Computed values

TiTaO4 (space group #30); r²SCAN; volume 11.3 Å3/atom
C6Cl8O4 (space group #2); r²SCAN+rVV10; volume 18.3 Å3/atom
Sn3Bi2Se3Te3 (space group C2/m), +1% biaxial strain in the (010) plane; MACE-MPA-0 (machine-learned potential); volume 32.2 Å3/atom
ZnHgSeTe (space group P3m1); LDA; volume 27.2 Å3/atom
Cu4NiAl5 (space group P4/mmm); AM05; volume 12.6 Å3/atom
SrMnAl6 (space group #123); SCAN+rVV10; volume 19.8 Å3/atom
CaAl2ZrO6 (space group R32); r²SCAN+rVV10; volume 9.7 Å3/atom
Zr4TaN4 (space group #87), +3% equibiaxial strain in (001); PBEsol; volume 13.3 Å3/atom
In3GaAl3P7 (space group R3m); MACE-MPA-0 (machine-learned potential); volume 23.2 Å3/atom
lanthanum stannate pyrochlore, -1.5% uniaxial deformation along [110]; r²SCAN; volume 14.0 Å3/atom
MoAs2 (molybdenum diarsenide) (space group #12), -2% equibiaxial strain in (010); PET-MAD-S 1.6 (machine-learned potential); volume 16.8 Å3/atom; vs experiment: unstrained MoAs2 (C2): volume = 16.77 Å³/atom (diffraction)
WSnS2Se2 (space group #156); r²SCAN+rVV10; volume 22.1 Å3/atom
GdRh5Ga (space group R-3); PBE+U; volume 16.7 Å3/atom
ordered Mg0.5Zn0.5S (space group #160); r²SCAN; volume 21.1 Å3/atom
Mn2P (space group P63/mmc); PBEsol (remark: doubtful: it relaxed to a cell whose proportions differ from the given one's by over 8%); volume 10.9 Å3/atom; vs experiment: Mn2P (P-62m): volume = 12.26 Å³/atom (diffraction)
ordered Sn1.5SiGe0.5N4 (space group #8), at 5 GPa; PET-OMAD-S (machine-learned potential); volume 10.8 Å3/atom